DFT results

RbPbI3 [I4/mcm], on the lattice of CsPbI3 by PBEsol (remark: without LO-TO splitting) => ω_max(Γ) 112 cm^-1
Ba2SrIn4O9 [R32] by PBEsol => stiffness matrix element C44 24.47 GPa, ω_max(Γ) of the simulation cell 627.5 cm^-1, isotropic Poisson ratio (VRH) 0.340, polycrystalline P-wave velocity 5.069 km s⁻¹, shear sound speed (polycrystalline) 2.494 km s⁻¹, θD from the mean sound velocity 337.6 K
Al₂SrS₄ [I422, tetragonal], +1.6% biaxial strain parallel to (110) by PBEsol => total energy per atom referenced to zero strain 3.428 meV/atom, average of the two in-plane principal stresses (tension taken as positive) 1.476 GPa
PbNa₂GeSe₄ [Cm, monoclinic], +1.5% biaxial strain parallel to (010) by HSE06 => mean atomic volume 25.9 Å³/atom
CuNiRhHf [Pmmm, orthorhombic] by GAM => calculated energy band gap 0.00 eV
RuMoZr₂ [Fm-3m, cubic] by r²SCAN+rVV10+SOC => ΔHf -0.29 eV atom⁻¹
PdAuNiSn2 [P3m1] by MACE-MPA-0 (machine-learned potential) => mean atomic volume 18.9 Å³/atom
Pb₃S₂Cl₂ [C2/m, monoclinic] by mBEEF => direction-averaged hole mass mh (harmonic mean) 0.412 mₑ
RuAl2 [Fddd] by r²SCAN => a-axis length 4.707 Å, b 7.979 Å, unit-cell parameter c 8.783 Å, density 6.244 g/cm3, average nearest-neighbor distance 2.570 Å, shortest bond length from Al to its first coordination sphere 2.570 Å; vs lab value: a = 4.715 Å (on the paper's own axes), density = 6.206 g/cm³ (X-ray)
Ga₂NAs [P3m1, trigonal] by SCAN => DOS near EF (about ±0.2 eV) 0.120 states/eV per atom
BaSbO3 [R-3], -2.25% biaxial strain in the (11-20) plane, other dimensions held by HSE06 => average nearest-neighbor distance 2.151 Å, shortest bond length from O to its first coordination sphere 1.976 Å, distance from O to its farthest first-shell neighbor 2.221 Å
CoGe₂ [Fm-3m, cubic] by HSE06 => mean atomic volume 14.4 Å³/atom
GeS2 [P21/c] by r²SCAN+D3(BJ) => frequency of the lowest Γ-point optical mode (negative values denote imaginary frequencies) 63.20 cm^-1
MoO3 [P63], -2.4% biaxial strain in the (10-10) plane by PBEsol => total energy per atom referenced to zero strain 8.340 meV/atom, average of the two in-plane principal stresses (tension taken as positive) -4.708 GPa
IrDySi₃ [I4mm, tetragonal], under uniaxial strain of +1% in the [100] direction by HSE06 => magnetic moment per atom 0.99 μB per atom
Zn₃CuTe₄ [P-43m, cubic], +2% biaxial strain parallel to (110) by PBEsol => frequency of the lowest Γ-point optical mode (negative values denote imaginary frequencies) 55.65 cm^-1